{"compound": "KLaZr2O6", "space_group": "Amm2", "method": "PBE", "volume per atom [A^3/atom]": 14.5}
{"compound": "YAlO3", "space_group": "R-3", "system": "at 8 GPa", "method": "AM05", "volume per atom [A^3/atom]": 10.8, "measured": "YAlO3 (P63/mmc) at ambient pressure: volume = 12.34 Å³/atom (diffraction)"}
{"compound": "ZrTi2N3", "space_group": "P-3m1", "system": "under 5 GPa", "method": "PBEsol", "volume per atom [A^3/atom]": 10.0}
{"compound": "Pd4GeSi", "space_group": "P-6m2", "system": "under 6 GPa", "method": "PBEsol", "volume per atom [A^3/atom]": 13.8}